Within LAK, Na₂H₈AsPO₁₀ in Pm, No. 6 (9 GPa) (remark: doubtful: the cell isn't fully relaxed) is found to have an atomic volume of 8 A^3/atom.
Within GGA-PBEsol, MoNbO₅ in Amm2, No. 38 (-1.5% uniaxial strain parallel to [001]) is found to have an atomic volume of 13 A^3/atom.
Within GGA-PBE, ScCuRbN₂ in P4̄m2, No. 115 is found to have an atomic volume of 19 A^3/atom.
NbSSe in P6₃mc, No. 186 was studied in GFN1-xTB (tight binding), where its atomic volume equals 17 A^3/atom.
AlCu₂Ti in P4/mmm, No. 123 was studied in MACE-MPA-0 (machine-learned potential) (remark: doubtful: it relaxed to a cell whose proportions differ from the given one's by over 8%), where its atomic volume equals 14 A^3/atom. Measurements on AlCu2Ti (Fm-3m) find a volume of 13.66 Å³/atom (diffraction).
Al₃AuHf₂ in R3̄m, No. 166 (-1.2% equibiaxial strain in (112̄0)) was studied in LDA, where its atomic volume equals 16 A^3/atom.
Within SevenNet-0 (machine-learned potential), α-sodium metavanadate in C2/c, No. 15 (+0.5% equibiaxial strain in (100)) is found to have an atomic volume of 15 A^3/atom. As measured, unstrained NaVO3 (Cc) has a volume of 13.74 Å³/atom (diffraction).
Within GGA-PBE, AlInP₂ in P4̄m2, No. 115 (-0.5% uniaxial strain parallel to [110]) is found to have an atomic volume of 23 A^3/atom.